KTlBa5Nb8O26 [Cm] | r2SCAN | ΔHf -2.97 eV atom⁻¹
Ga₃Al₅Sb₈ [P-4] | r2SCAN+rVV10 | shear modulus μ 33 GPa | modulus of elasticity in tension 83 GPa
GaSiTe [R-3m] | HSE06 | calculated Eg (direct) 1.63 eV | calculated E_gap with SO coupling 1.08 eV
Sc₂FeCo₅B₂ [P4/mbm] | r2SCAN | shear modulus μ 124 GPa | modulus of elasticity in tension 307 GPa
Sc₄HfN₅ [I4/mmm], (1 1 0) slab | r2SCAN | surface energy per unit area 1.47 J/m²
IrAg₇₁Al₈ [P4/m] | r2SCAN | ρ 9.84 g/cm³ | signed distance to the hull of all other phases (positive above) 44 meV/atom | cohesion energy 3.01 eV atom⁻¹ | density of states at the Fermi level 0.27 per eV per atom
InN [Pnnm] | HSE06 | calculated band gap 0.68 eV; vs measured: InN (phase not stated): band gap 0.7 eV (typical value)
MgPt₂Al₂ [P-3m1], (01-11) slab | the study of adsorption in HSE06+D4 (starting from r2SCAN's structures) | hydrogen adsorption energy E_ads at the HSE06-D4 level -0.54 eV
Zn₅Te₄Se [P2₁] | r2SCAN | net spin moment 0.00 μB per atom
Ba₄SrH₄(CN₂)₃ [P4/mbm] | PBEsol ΔSCF, scaled to measurement | estimated lowest 4f→5d absorption energy of Ce³⁺ 2.07 eV
Hf₂Ni₃Si₅ [Ibam] | r2SCAN | shear modulus μ 70 GPa | modulus of elasticity in tension 187 GPa
YTc₄Ge₂ [P4₂/mnm], (1 1 0) slab | the study of adsorption in BEEF-vdW (on RPBE's structures) | Bayesian error estimate σ for the adsorption energy of nitrogen (BEEF-vdW) 0.25 eV
Rb2AgTbCl6 [P21/c], no spin | r2SCAN+rVV10 | ΔHf -2.18 eV atom⁻¹
Cu₃Mg₁₆O₁₉ [P1] | r2SCAN+U (remark: the magnetic order is undecided) | site magnetic moment (max.) 0.72 Bohr magnetons | volume magnetization μ0M 0.10 T
Ti₂CuHg [P4mm] | r2SCAN | K0 123 GPa
Mo₉O₂₃F₈ [Pc] | r2SCAN+U+rVV10 | ΔHf -2.07 eV atom⁻¹
Mg₄ZrN₄ [P-1] | r2SCAN | net spin moment 0.00 μB per atom
GaAlTe2 [P-1] | r2SCAN+rVV10 | net spin moment 0.00 μB per atom
CaMgCl4 [I41/a] | HSE06 | calculated Eg (direct) 6.76 eV
Ba₃Hf₂TaNbO₁₂ [Cmmm] | HSE06 | net spin moment 0.00 μB per atom
La₄NiAg [F-43m] | r2SCAN | ρ 6.95 g/cm³ | cohesion energy 4.07 eV atom⁻¹ | density of states at the Fermi level 1.114 per eV per atom
Li₁₈(AsO₅)(AsO₄)₅ [P1] | r2SCAN+rVV10 | EST (hole) 1.47 eV | energy of the self-trapped hole level above the valence band maximum 2.98 eV
HfRu3 [Cmcm] | r2SCAN | ρ 12.64 g/cm³ | signed distance to the hull of all other phases (positive above) 353 meV/atom | cohesion energy 6.39 eV atom⁻¹ | density of states at the Fermi level 0.89 per eV per atom
RaNiC₂ [P4₁22] | r2SCAN+rVV10 | net spin moment 0.00 μB per atom
B6AsN4 [P3] | r2SCAN | net spin moment 0.00 μB per atom
Sc₂WC₂ [C2/c], (1 3 1) slab | r2SCAN | electron work function 3.52 eV
Zr₂AlN MAX phase | r2SCAN+rVV10 | ρ 5.69 g/cm³ | signed distance to the hull of all other phases (positive above) 60 meV/atom | cohesion energy 6.36 eV atom⁻¹ | density of states at the Fermi level 0.37 per eV per atom
LuHf₂Pt₃Sn₂Bi [Imm2], (1 0 1) slab | r2SCAN (remark: may be polar) | surface energy per unit area 1.57 J/m²
Li₄TaN₃ [Ibca] | r2SCAN | ρ 5.00 g/cm³ | cohesion energy 4.63 eV atom⁻¹
MgCdPtO₄ [P4₁22] | the study of doping limits (r2SCAN, against HSE06's band edges) | EF − EV at the p-type doping limit 0.90 eV | EC − EF at the n-type doping limit 0.97 eV | lower of the n-type and p-type doping limits 0.90 eV
BiGeTe₃ [R-3] | r2SCAN+rVV10 | shear modulus μ 14 GPa | modulus of elasticity in tension 35 GPa
BeAl2SiN4 [Pmn21] | r2SCAN | net spin moment 0.00 μB per atom